Calculations on the (11-20) surface of SnPbSSe (space group P3m1) (6.1 Å film) with DFT-PBEsol yield an average nearest-neighbor distance ⟨d_NN⟩ of 2.619 Å, a slab thickness between the outermost nuclei of 3.918 Å and a shortest interatomic distance of 2.531 Å.
With PET-OMat-S (machine-learned potential), we obtain for the neutral Al self-interstitial in Al4MnTe8Zn (space group P1, triclinic) (vs. pure elements, 28 atoms/cell) a formation enthalpy of 1.55 eV.
Calculations on BaH2Te2Ti (space group Pmm2, orthorhombic) (at a (100) biaxial strain of +0.75%, indices referred to the ordered structure's axes) with DFT (LDA) yield a theoretical max. energy gap near E_F of 0.221 eV and a theoretical gap between the highest occupied and lowest unoccupied levels of 0.221 eV.
With LAK, we obtain for Ga-site Mg (site 2 of 2) in Al3Ga2InN6 (space group P1, triclinic) (1 in every 4 substituted) a theoretical max. energy gap near E_F of 2.694 eV and a theoretical gap between the highest occupied and lowest unoccupied levels of 0.000 eV.
With DFT-PBEsol, we obtain for the neutral K self-interstitial in K2O3Sn2 (space group I213, cubic) (supercell size: 28 atoms) a largest atomic shift in the host crystal of 0.493 Å.
Calculations on O-site N in ReO3-type O3W (dopant: N, 4.17%) with DFT-r2SCAN yield a cell parameter a of 3.815 Å, an average distance from the impurity site to the 2 nearest atoms of 1.928 Å and a per-atom volume change ΔV/V_0 of 0.597 %.
Calculations on Ag2As2CdHgS6 (space group P1, triclinic) with DFT-r2SCAN yield a mass density of 5.329 g/cc, an average nearest-neighbor distance ⟨d_NN⟩ of 2.349 Å, a cell parameter a of 6.593 Å, a lattice parameter b of 6.595 Å, a cell length c of 7.799 Å and a mean interatomic distance between mercury and its 4 nearest neighbouring atoms of 2.626 Å.
Calculations on Si-site Ge (site 1 of 2) in palladosilicide (Pd2Si) (dopant: Ge, 11.1%) with DFT-PBEsol yield a DOS within ~0.4 eV of E_F of 0.203 states/eV per atom.
Calculations on a neutral missing Co atom (next to 4 Co, 4 Cu and 4 Fe) in Co3Cu3Fe2 (space group P4mm, tetragonal) (vs. pure elements, 32 atoms/cell) with DFT-PBEsol yield a formation enthalpy of 1.65 eV.
Calculations on the (11-20) surface of hexagonal-diamond Ge (space group P63/mmc) (12.0 Å film, hydrogen-capped) with DFT-PBE yield an ionization potential of 4.36 eV.
Calculations on a (101)-oriented rutile GeO2 surface (space group P42/mnm, tetragonal) (9.7 Å thin film) with TPSS yield an ionization potential of 7.40 eV.
With MACE-MPA-0 (machine-learned potential), we obtain for In-site Cd (site 1 of 2) in AgCuIn2Te4 (space group I-4, tetragonal) (1 in every 8 substituted) an energy of substitution of 0.05 eV.
Calculations on a (010)-oriented AsGa3PSb surface (space group Imm2, orthorhombic) (4.1 Å thin film) with DFT-PBEsol yield an ionization potential of 4.76 eV.
With DFT-r2SCAN, we obtain for a (10-10)-oriented w-BN surface (space group P63mc, hexagonal) (6.6 Å thin film) an ionization potential of 5.89 eV.
Calculations on P-site Ge in GaLi2PTe (space group P4/mmm, tetragonal) (1 in every 5 substituted) with DFT-PBE (remark: doubtful) yield a DOS within ~0.4 eV of E_F of 0.255 states/eV per atom.
With DFT-PBEsol, we obtain for a (11-20)-oriented CdPbTe2 surface (space group R-3m, rhombohedral) (4.4 Å thin film) a surface energy per unit area of 0.20 J m-2.
Calculations on a (110)-oriented MoNiSi surface (space group F-43m, cubic) (7.9 Å thin film) with DFT-PBE yield a DOS within ~0.2 eV of E_F of 1.067 states/eV per atom, a spin polarization near the Fermi level of 35.00 % and a maximum local spin moment of 0.771 μ_B.
Calculations on Cd2Hg2MgTe6Zn (space group C2, monoclinic) with DFT (LDA) (remark: doubtful: the gap is so narrow that the bands may be inverted) yield an electron effective mass of 0.03 m_0.
Calculations on a (010)-oriented GeSiW surface (space group Cmmm, orthorhombic) (15.9 Å thin film) with RPBE yield a vacuum work function of 4.23 eV.
Calculations on HfPdSi (space group Pnma, orthorhombic) with DFT-PBE yield a cell parameter a of 6.604 Å, a lattice parameter b of 3.883 Å, a cell length c of 7.608 Å, a mass density of 10.66 g/cc, an average nearest-neighbor distance ⟨d_NN⟩ of 2.574 Å and a shortest interatomic distance of 2.490 Å. In experiments on it, a = 6.57, b = 3.874, c = 7.565 Å (diffraction, on the paper's own axes).
With DFT-r2SCAN, we obtain for CrTiHfN3 (space group Imm2) a cell parameter a of 3.063 Å, a lattice parameter b of 4.366 Å, a cell length c of 9.128 Å, a mass density of 8.715 g/cc, an average nearest-neighbor distance ⟨d_NN⟩ of 2.120 Å and a shortest interatomic distance of 2.094 Å.
Calculations on Ti-site W in B1 CTi (1 in every 16 substituted) with RPBE yield a DOS within ~0.4 eV of E_F of 0.195 states/eV per atom.
Calculations on a (110)-oriented CuHf2Pt surface (space group P4/mmm, tetragonal) (4.7 Å thin film) with DFT-r2SCAN yield a theoretical bandgap of 0.00 eV.
Calculations on Ag2LaMg (space group Fm-3m, cubic) with DFT-PBE yield a volume per atom of 24.1 Å³ per atom.